Computed values

## NbMoRu3Co3 [Pm]
DFT (PBE) results
mean atomic volume: 13 Å³/atom

## vacancy-ordered double perovskite Cs2TeCl6 [Fm-3m, #225]
r2SCAN meta-GGA results
mean atomic volume: 33 Å³/atom
lab value: volume = 31.65 Å³/atom (diffraction)

## Hf2ZrTiO8 [C222]
r2SCAN+D3(BJ) results
mean atomic volume: 13 Å³/atom

## Al1 Ga2 In1 O6 [R3, #146], +1% uniaxial deformation along [0001]
DFT (PBE) results
mean atomic volume: 10 Å³/atom